Calculated properties

Q: What does optPBE-vdW give for Al1 As4 Ga6 N3 [Imm2, no. 44] (remark: doubtful: it includes the strain energy of another functional's geometry)?
A: The formation energy is -0.18 eV atom⁻¹.

Task: estimate the MACE-MPA-0+D3(BJ) (machine-learned potential) result for Al2 In2 P3 Sb1 [Cm, no. 8] (with the lattice vectors of Ga₂Al₂P₃Sb).
Answer: Voigt–Reuss–Hill shear modulus 23.23 GPa, Young's modulus (Voigt–Reuss–Hill average) 64.97 GPa, Poisson's ratio (Hill) 0.398, longitudinal acoustic velocity (polycrystalline average) 5.415 km s⁻¹, transverse elastic wave velocity in the polycrystal 2.225 km s⁻¹ and θ_D from elastic constants 267.4 K

Q: What does PET-OMat-S (machine-learned potential) give for Ir2 Ta1 [Cmmm, no. 65] (uniaxial strain ∥ [100]: -1.5%)?
A: The average volume per atom is 15.4 Å³ per atom.

Task: estimate the r²SCAN result for Cr1 Cu2 Pt9 [P4/mmm, no. 123] (remark: doubtful).
Answer: average volume per atom 14.6 Å³ per atom

Task: estimate the MS-PBEl result for Bi5 Eu2 In1 [I4/mmm, no. 139] (remark: not the ground state).
Answer: net magnetic moment μ 1.71 Bohr magnetons per atom

Task: estimate the r²SCAN result for Ga2STe2 [Imm2] (+0.75% biaxial strain in the (100) plane).
Answer: calculated energy band gap 1.85 eV

Task: estimate the r²SCAN result for Mn2NiMoO6 [R3] (at 8 GPa) (remark: doubtful).
Answer: N(E) within ~0.2 eV of E_F 0.421 states/eV per atom and largest local magnetic moment (spin contribution) 4.175 Bohr magnetons

Q: What does HSE06 give for Sr2Ca2SbBiSe [I4mm]?
A: The average volume per atom is 35.4 Å³ per atom.

Task: estimate the GGA-PBEsol result for Ta3 W1 [Immm, no. 71].
Answer: N(E) within ~0.2 eV of E_F 0.935 states/eV per atom, Fermi velocity averaged over the Fermi surface 5.117 10⁵ m/s, Voigt–Reuss–Hill shear modulus 79.77 GPa, Young's modulus (Voigt–Reuss–Hill average) 214.6 GPa, Poisson's ratio (Hill) 0.345 and longitudinal acoustic velocity (polycrystalline average) 4.374 km s⁻¹

Task: estimate the PET-OMat-S (machine-learned potential) result for Sc2CoAl4Ge2 [I4/mmm] (-2.4% biaxial strain in the (100) plane).
Answer: average volume per atom 16.5 Å³ per atom

Task: estimate the r2SCAN+D3(BJ) result for C₆H₁₈SSi₂ [C2/c, no. 15] (under 4 GPa).
Answer: average volume per atom 7.8 Å³ per atom
Experimentally, C6H18SSi2 (C2/c) at ambient pressure has a volume of 10.43 Å³/atom (100 K, diffraction).

Q: What does BLYP give for Co3Sn2S2 [R-3m]?
A: The N(E) within ~0.2 eV of E_F is 0.500 states/eV per atom, the spin polarisation near the Fermi level is 69.82 % and the largest local magnetic moment (spin contribution) is 0.371 Bohr magnetons.
As measured, it has an ordered moment of 0.28 μB (rhombohedral shandite, single crystal, for Co, 8 K, elastic neutron scattering).